First-principles data

K4VP2S9 in Pna21
functional: r2SCAN+rVV10
volume: 26 Å³/atom
measured: volume = 26.17 Å³/atom (180 K, diffraction)

InBi in Cmce, No. 64
functional: HSE06 hybrid DFT
calculated band gap: 0.0 eV

Sc4Mn2Ga3C3 in C2/c
functional: r2SCAN meta-GGA
mean Bader charge (Sc): 1.62 e
mean Bader charge (Mn): 0.79 e
mean Bader charge (Ga): -0.82 e
mean Bader charge (C): -1.86 e

Zr4N in Pm-3m, No. 221
functional: r2SCAN meta-GGA
remark: metallic, and in good metals electrons carry most of the heat
bulk over shear modulus: 1.88
longitudinal sound speed: 5.95 km/s
transverse sound speed: 3.32 km/s
mean sound speed: 3.69 km/s
Debye temperature: 412 K
minimum lattice thermal conductivity: 0.98 W/(m K)

TaWRh6 in P4/mmm
functional: r2SCAN meta-GGA
calculated band gap: 0.0 eV

HfPd2Zn3 in P4mm, No. 99
functional: r2SCAN meta-GGA
volume: 15 Å³/atom

NbSe3 in P2_1/m, No. 11
functional: r2SCAN+rVV10
resistivity times mean free path along worst axis: 721 ×10⁻¹⁶ Ω m²

ScCu4Zn2 in I4/mmm, No. 139
functional: r2SCAN meta-GGA
interband ε2 (3 eV): 13
interband ε2 (5 eV): 5.5

CaMn(PO4)2 in P-3, No. 147
functional: r2SCAN+U
site moments (Mn): 2.60 μB

YRu2As2 in I4/mmm, No. 139
functional: r2SCAN meta-GGA
interband ε2 (3 eV): 11
interband ε2 (5 eV): 9.0

SrCe2PN5 in I4/mcm, No. 140
functional: r2SCAN meta-GGA
gap slope with pressure: 9.7 meV/GPa
calculated gap slope with log volume: -1.52 eV
calculated least direct gap slope with log volume: -1.68 eV
hydrostatic bulk modulus: 157 GPa

MgGaBO4 in Cmcm, No. 63
functional: r2SCAN meta-GGA
mean Bader charge (Mg): 1.76 e
mean Bader charge (Ga): 1.94 e
mean Bader charge (B): 2.42 e
mean Bader charge (O): -1.53 e

Pd6AuIn5 in Immm, No. 71
functional: r2SCAN meta-GGA
volume: 17 Å³/atom

Ni2Pt6Ga in C2/m, No. 12
functional: r2SCAN meta-GGA
states at the Fermi level: 0.61 per eV per atom

C6H8F5NS in P-1
functional: r2SCAN+rVV10
distance to the next valence band: 0.41 eV

TaPd6Ga in P4/mmm
functional: r2SCAN meta-GGA
volume: 15 Å³/atom

Ba3Zn5 in P6_3/mmc, No. 194
functional: r2SCAN meta-GGA
mean Bader basin volume (Ba): 30.9 Å³
mean Bader basin volume (Zn): 25.7 Å³

La6CoPd2 in P2_1/c, No. 14
functional: r2SCAN meta-GGA
field gradient Vzz (Co): 5.12 ×10²¹ V/m²
field gradient's asymmetry (Co): 0.23
quadrupole coupling size (Co): 52.0 MHz
highest NQR line (Co): 11.1 MHz
field gradient Vzz (Pd): -7.43 ×10²¹ V/m²
field gradient's asymmetry (Pd): 0.80

Y2MgPt4Ge3 in P-4m2, No. 115
functional: r2SCAN meta-GGA
mean interband ε2 from 800 to 2500 nm: 30

Cu2Au6In in C2/m, No. 12
functional: r2SCAN meta-GGA
elastic constant (C44): 47.2 GPa
elastic constant (C55): 24.2 GPa
elastic constant (C66): 44.3 GPa
elastic constant (C15): -0.7 GPa
elastic constant (C25): 0.8 GPa
elastic constant (C35): -3.4 GPa

LaYS3 in Pnma
functional: r2SCAN+rVV10
bulk over shear modulus: 2.38
longitudinal sound speed: 5.11 km/s
transverse sound speed: 2.65 km/s
mean sound speed: 2.96 km/s
Debye temperature: 302 K
minimum lattice thermal conductivity: 0.68 W/(m K)

6H-perovskite Ba3BiIr2O9
functional: HSE06 hybrid DFT
sizes of the largest moments within atomic spheres (Ir): 0.21 μB
sizes of the largest moments within atomic spheres (O): 0.15 μB

LiCeMg2Ge2 in P-3m1
functional: r2SCAN meta-GGA
magnetic moment: 0.0 μB/atom

La4As3Te in Pmmm
functional: r2SCAN+rVV10
bulk modulus: 70 GPa

Cu(O2)(SeO3) in P2_1/c, No. 14
functional: r2SCAN shifted to the HSE06 gap
onset of direct absorption at 1 per μm: 3.39 eV
calculated onset above band gap: 0.02 eV
onset of direct absorption at 10 per μm: 3.48 eV
direct absorption at 589 nm: 0.00 per μm
efficiency of an ideal solar cell 0.5 μm thick by direct absorption: 1.8 %

Sc2FeSnSi in C2/m
functional: r2SCAN meta-GGA
mean Bader charge (Sc): 1.50 e
mean Bader charge (Fe): -0.49 e
mean Bader charge (Sn): -1.50 e
mean Bader charge (Si): -1.01 e

Sr2Ag4Sn3Ge in P-4m2
functional: r2SCAN meta-GGA
field gradient Vzz (Sr): 1.97 ×10²¹ V/m²
field gradient's asymmetry (Sr): 0.18
quadrupole coupling size (Sr): 14.5 MHz
highest NQR line (Sr): 2.42 MHz
field gradient Vzz (Ge): -8.51 ×10²¹ V/m²
field gradient's asymmetry (Ge): 0.00

NiMnPdS4 in Imma, No. 74
functional: r2SCAN meta-GGA
formation energy: -0.6 eV/atom

Cu6GeMoS8 in P6_3mc, No. 186
functional: r2SCAN meta-GGA
mean Bader basin volume (Cu): 13.4 Å³
mean Bader basin volume (Ge): 13.3 Å³
mean Bader basin volume (Mo): 13.0 Å³
mean Bader basin volume (S): 24.3 Å³

Rb2HgSnSe4 in I-42m, No. 121
functional: r2SCAN+rVV10
electron density of states mass: 0.83 m_e
effective density of conduction states at 300 K: 1.9e+19 per cm³
distance to the next conduction band: 0.98 eV
hole mass: 1.4 m_e
hole density of states mass: 2.7 m_e
effective density of valence states at 300 K: 1.1e+20 per cm³

FeRh4ZnAl2 in P4/mmm, No. 123
functional: r2SCAN meta-GGA
states at the Fermi level: 0.16 per eV per atom

Mg8InAl2 in Imm2, No. 44
functional: r2SCAN meta-GGA
reflectance (450 nm): 83 %
reflectance (550 nm): 82 %
reflectance (633 nm): 80 %
reflectance (650 nm): 80 %